Computed values

Compound & Symmetry & System & Method & Remark & Calculated band gap [eV] & observed \\
\hline
Be4SO3 & Amm2, #38 & biaxial ε∥ = -2%, (001) plane & HSE06 & - & 4.04 & - \\
Al4C2SSe & I-4 & +3.6% shear strain between [100] and [001] & GW (G0W0@r²SCAN) & - & 2.37 & - \\
tin silicide (SnSi7) & R3m, #160 & - & r2SCAN & doubtful: the gap is so narrow that the bands may be crossed or inverted & 0.12 & - \\
pyrite-type cadmium peroxide & - & biaxial ε∥ = -3.6%, (110) plane & r²SCANh+SOC & - & 2.79 & - \\
hafnium lead silicide (Hf10PbSi) & C2/m, #12 & - & BLYP & - & 0.00 & - \\
palladium indium antimonide (Pd9InSb2) & P-3m1, #164 & - & PBEsol & - & 0.00 & - \\
strontium indium nitride (SrInN) & P4/nmm, #129 & - & HSE06 & - & 0.00 & - \\
intermetallic Co4Pt & Immm, #71 & using the Co4Ni cell parameters & HSE06 & - & 0.00 & - \\
ZrPt2S3Se3 & P3m1, #156 & - & M06-SX & - & 0.87 & - \\
intermetallic LiScAuGa & F-43m, #216 & using the LiScAuAl cell parameters & SCAN0 & - & 1.40 & - \\
Ga4PAs3 & P3m1 & - & WC & - & 0.64 & Ga4PAs3 (alloy, F-43m): band gap 1.72 eV (film, photoluminescence) \\
InAl4N2As3 & R3m, #160 & using the InAl4N2P3 cell parameters & HSE06 & - & 0.00 & - \\
α-zinc pyrovanadate & - & under +0.75% shear between [010] and [100] & r²SCAN+D3(BJ) & - & 2.80 & - \\
CuTe & P42/mnm & - & HSE06 & - & 0.00 & - \\
Ba3Sr4O7 & Immm & -3.6% uniaxial strain along [001] & WC & - & 2.35 & - \\
Cs2HgTe2 & I4/mmm & - & r2SCAN & - & 1.95 & - \\